ErNi4B (P6/mmm): theory against experiment

### Lattice constant a
| source | value | notes |
|---|---|---|
| PBE | 4.94 Å | calculated |
| measured | 4.957 Å | 295 K, powder XRD |
| measured | 4.961 Å | 298 K |

### Lattice constant c
| source | value | notes |
|---|---|---|
| PBE | 6.934 Å | calculated |
| measured | 6.932 Å | 295 K, powder XRD |
| measured | 6.936 Å | 298 K |
| measured | 6.937 Å | 298 K |